DFT results

Q: What does DFT-PBE give for PrN in P63/mmc?
A: The formation energy per atom is -1.19 eV atom⁻¹.
As measured, PrN (Fm-3m) has a formation enthalpy of -321.3 kJ/mol, or -1.665 eV/atom (powder, 298 K, oxide melt solution calorimetry).

Task: estimate the r²SCAN+rVV10 result for N2SnSr in I-42d.
Answer: formation energy per atom -0.57 eV atom⁻¹

Task: estimate the DFT-r2SCAN result for BaLiO9P3 in R3.
Answer: formation energy per atom -2.61 eV atom⁻¹

Task: estimate the DFT-r2SCAN result for BMn2 in P6222.
Answer: formation energy per atom -0.28 eV atom⁻¹
In experiments on BMn2 (tetragonal, I4/mcm), the formation enthalpy is -91.6 kJ/mol, or -0.316 eV/atom (298 K).